Calculated properties

hexagonal (2H) AlGaN2 of thickness 20 µm and dopant concentration 1.2·10¹⁶ cm⁻³
functional: VASP (mBJ)
reverse bias at breakdown: 5850 V
peak field Epk at the breakdown voltage: 5.41 MV/cm
log10 of the tunneling current density at breakdown: -7.06 A/cm²
e⁻ drift velocity at breakdown: 0.698 10⁷ cm/s

Cu6GaAl (P4/mmm)
functional: DFT (r2SCAN)
cell volume per atom: 12.1 Å3/atom

barium strontium titanium oxide (BaSr2TiO5) (P4/mmm, tetragonal)
functional: DFT (r2SCAN)
cell volume per atom: 15.4 Å3/atom

strontium tungsten nitride (Sr3WN4) (Pbca, orthorhombic)
functional: DFT (r2SCAN)
density: 5.61 g cm⁻³
decomposition energy ΔEd (compound minus competing phases): -81 meV per atom
E_coh per atom: 5.24 eV/atom

MoS2 incorporating 5% WS2 and 10^16.8 tantalum atoms per cm³, grown at 800 °C with anion share 0.8 under a hydrogen pressure of 10^−4 bar and subsequently heat-treated at 675 °C
functional: VASP (PBEsol)
remark: hydrogen from H2 or its compound with the anion, whichever gives it the lower chemical potential
log10 of the hole concentration in cm⁻³: 16.69
acceptor ionization energy: 0.0986 eV
supersaturation Δμ: -1.50 eV

titanium tin carbide (Ti6Sn2C5) (P-3m1, trigonal)
functional: DFT (r2SCAN)
density: 5.86 g cm⁻³
decomposition energy ΔEd (compound minus competing phases): 41 meV per atom
E_coh per atom: 6.42 eV/atom
density of states at the Fermi level: 0.17 per eV per atom

Ba4Zn2SiSb3 (Cm, monoclinic), (100) surface
functional: PET-MAD
transition-state energy for NH3 dissociation (MLIP energies and geometries): 0.45 eV
non-dissociative NH3 adsorption energy for structures optimised and evaluated with a machine-learning interatomic potential: -0.55 eV
co-adsorption energy of neighbouring NH3 fragments from a machine-learning interatomic potential at its own optimised geometries: -0.81 eV

BiHg2O(BO3) (Cm, monoclinic)
functional: r²SCAN+rVV10
formation enthalpy: -1.31 eV/atom

titanium gallium carbide (Ti4Ga2C3) (R-3m, rhombohedral), He in an interstitial position
functional: DFT (r2SCAN)
Eb of one added He atom: -1.28 eV
effective volume of one added helium atom: 2.1 Å3
change in total magnetic moment of the cell on adding one He atom: 0.00 Bohr magnetons

WS2, doped with 10^20.7 cm⁻³ Ta, grown at 900 °C with anion share 0.6
functional: VASP (PBEsol with hybrid band edges)
log10 of the hole concentration in cm⁻³: 20.70
supersaturation Δμ: 0.197 eV

HF with O=C(O)C(Cl)(Cl)Cl, 190 °C, 500 Pa
functional: our DFT code (PBE-D3)
remark: the pressure is the additive's, beside 1,000 Pa of HF
transition-state energy with the helper on nitride: -0.63 eV
proportion of the nitride etch rate attributable to the co-reactant: 0.55
ETS (additive-assisted, on oxide): 0.00 eV
log10 of the selectivity ratio in favor of nitride: 4.38

copper tin oxide (Cu2SnO3) (C2/m, monoclinic)
functional: DFT (r2SCAN)
net magnetization: 0.00 μ_B/atom

cesium rubidium cobalt oxide (CsRbCo2O4) (I-4, tetragonal)
functional: r²SCAN+U
cell volume per atom: 17.2 Å3/atom

1.4-µm-thick Al4As3Sb doped at 3×10¹⁶ cm⁻³
functional: VASP (mBJ)
reverse bias at breakdown: 46.0 V
electron ionization threshold energy: 3.15 eV
e⁻ drift velocity at breakdown: 0.595 10⁷ cm/s

hafnium niobium sulfide (HfNbS) (P4/nmm, tetragonal)
functional: r²SCAN+rVV10
formation enthalpy: -1.10 eV/atom

KSi3P3 (Pmn21)
functional: r²SCAN+rVV10
density: 2.19 g cm⁻³
decomposition energy ΔEd (compound minus competing phases): 29 meV per atom
E_coh per atom: 4.07 eV/atom

ordered BSe0.5S0.5 (R3m, rhombohedral)
functional: rev-vdW-DF2
density: 3.68 g cm⁻³

titanium rhenium osmium nitride (TiRe4OsN2) (P-6m2, hexagonal), (0001) surface
functional: DFT (r2SCAN)
specific surface energy: 2.90 J m⁻²

Sr2CuNiN2 (Pmmm), (010) surface, no spin
functional: DFT (r2SCAN)
specific surface energy: 1.10 J m⁻²

barium nickel nitride (Ba2Ni3N2) (Cmce, orthorhombic), (010) surface
functional: r²SCAN+rVV10
specific surface energy: 0.80 J m⁻²

LiAlSi2N4 (I-42m, tetragonal)
functional: DFT (r2SCAN)
cell volume per atom: 9.5 Å3/atom

sodium gallium aluminum fluoride (NaGaAlF7) (Imma, orthorhombic)
functional: DFT (r2SCAN)
cell volume per atom: 12.6 Å3/atom

BaSrCdTe3 (Pnma)
functional: r²SCAN+rVV10
density: 5.55 g cm⁻³
E_coh per atom: 3.69 eV/atom

Pb3ZnSi5O14 (P321, trigonal)
functional: DFT (r2SCAN)
calculated direct band gap: 3.63 eV

samarium oxide (Sm2O3) (Cmc21, orthorhombic)
functional: hybrid DFT (HSE06)
remark: 4f levels left out
calculated band gap Eg: 4.57 eV
experimental value: Sm2O3 (phase not stated): band gap = 5.0 eV

SbOCl (P4/nmm, tetragonal)
functional: r²SCAN+D4
cell volume per atom: 17.8 Å3/atom
experimental value: SbOCl (P21/c): volume = 22.66 Å³/atom (diffraction)

Ta12Ge16Si8H (P1), no spin
functional: DFT (r2SCAN)
calculated band gap Eg: 0.00 eV

antifluorite Na2Po
functional: hybrid DFT (HSE06)
calculated band gap Eg: 1.99 eV

Cs-Rh-Pb compound CsRh2Pb2 (I4/mmm, tetragonal)
functional: DFT-PBE
cell volume per atom: 30.0 Å3/atom

K3Cu3SeS2 (Cmcm, orthorhombic)
functional: hybrid DFT (HSE06)
calculated band gap Eg: 1.63 eV

AcGaGe (P63/mmc), (11-20) surface
functional: DFT (r2SCAN)
specific surface energy: 0.76 J m⁻²

tetragonal TiRh, (110) surface
functional: r²SCAN+rVV10
work function Φ: 4.34 eV